Calculated properties

According to DFT (LDA), monoclinic GaIn₃Se₃S in Cm has a computed Eg^dir of 0.534 eV.
Measurements on Bi2Se2Te (alloy, R-3m) find a band gap of 0.25 eV (ARPES at 10-80 K). According to DFT-r2SCAN, rhombohedral Bi₂Se₂Te in R3m has a computed band gap Eg of 0.61 eV.